First-principles data

crystal  symmetry  functional  remark  result  measured
CsCl-type IrZr  -  DFT (LDA)  -  volume 17.1 Å³ per atom  volume 18.26 Å³/atom (diffraction)
Mo3Sb7  Im-3m, cubic  DFT-PBEsol  -  longitudinal speed of sound 4.79 km/s; transverse speed of sound 2.59 km/s; Debye temperature 308 K  Debye temperature 283 K (polycrystal, calorimetric, relaxation calorimetry)
Pb3Zr5  P6_3/mcm, hexagonal  r2SCAN+rVV10  -  volume 23.4 Å³ per atom  volume 23.04 Å³/atom (diffraction)
3R-Cl2Zr  R3m, rhombohedral  DFT-HSE06  -  formation energy -1.84 eV per atom  Cl2Zr (phase not stated): formation enthalpy -502 kJ/mol (298.15 K)
monoclinic Cl3Cr  -  r2SCANh  -  spin moment of Cr 2.74 μB  Cl3Cr (hexagonal): ordered moment 2.7 μB (for Cr, neutron diffraction)
cubic O3SrTi  -  RPBE  -  bulk modulus 157 GPa  bulk modulus 174.1 GPa (adiabatic)
spinel CdIn2S4  -  revPBE  -  formation energy -0.56 eV per atom  -
Rh2SnV  I4/mmm, tetragonal  optB86b-vdW  -  volume 15.1 Å³ per atom  volume 15.04 Å³/atom (diffraction)
LaVO4  P21/c  r2SCAN+rVV10  -  calculated band gap 3.94 eV  band gap 3.5 eV (monoclinic monazite, powder)
T′-phase CuNd2O4  -  DFT-PBE  without LO-TO splitting  highest zone-center phonon 492 cm⁻¹  highest zone-centre phonon 510 cm⁻¹ (single crystal, 300 K, infrared reflectance)
ZnTe  F-43m  rev-vdW-DF2  -  formation energy -0.42 eV per atom  formation enthalpy -119 kJ/mol (at 298 K)
rock-salt CTa  Fm-3m, cubic  DFT-PBEsol  -  elastic constant C33 784 GPa; elastic constant C44 184 GPa; elastic constant C66 184 GPa  C44 190 GPa (B1, single crystal, neutron data)
B2 AgLa  -  DFT-HSE06  -  volume 28.3 Å³ per atom  volume 26.58 Å³/atom (diffraction)
I3KO13V2  Ima2, orthorhombic  r2SCAN+D4  -  lattice constant a 13.774 Å; lattice constant b 10.168 Å; lattice constant c 8.003 Å  a = 14.136, b = 10.201, c = 8.064 Å (293 K, diffraction, on the paper's own axes)
stannite CoCu2S4Sn  -  HSE06+D3  D3 may have made this false  calculated band gap 1.80 eV  -
chalcopyrite CdSiAs2  I-42d  revPBE+D3  -  lattice constant a 5.883 Å; lattice constant c 10.772 Å  a = 5.884, c = 10.882 Å (chalcopyrite, 298 K)